compound & symmetry & system & observed & method & remark & result \\
\hline
Ga$_{2}$O$_{3}$ & Pbcn & - & - & PBE & doubtful & hole mass (harmonic mean over directions) 2.339 m_e \\
CaPbZr$_{2}$O$_{6}$ & Pmm2 & - & - & PBE & - & lattice constant a 4.090 Å; lattice constant b 8.218 Å; lattice constant c 4.380 Å; density 5.930 g/cm³; mean distance to the nearest neighbour 2.114 Å \\
GdCoGa4 & Cmcm & - & - & PBE+U & - & volume 17.5 Å³/atom \\
hexagonal Li$_{3}$P & P6$_{3}$/mmc & biaxial ε$_{∥}$ = +1%, (11$\bar{2}$0) plane & - & GW (G0W0@PBE) & - & calculated band gap 1.49 eV \\
cubic KMnF$_{3}$ & - & - & ordered moment 5.1 μB (perovskite, for Mn, neutron diffraction) & PBEsol & - & largest spin moment on one atom 4.389 μB \\
cuprite Cu$_{2}$O & - & - & bulk modulus 112 GPa (cuprite, simple cubic, quoted earlier experiment) & PBE & - & bulk modulus 113 GPa \\
ordered Ta$_{0.4}$Nb$_{0.6}$As & R$\bar{3}$m & - & - & LAK & - & density of states within about 0.2 eV of the Fermi level 0.732 states/eV per atom \\
TiWC & P3m1 & biaxial ε$_{∥}$ = +1%, (10$\bar{1}$0) plane & - & SevenNet-0 (machine-learned potential) & - & energy relative to the unstrained cell 3.204 meV/atom; mean in-plane stress, positive in tension 3.924 GPa \\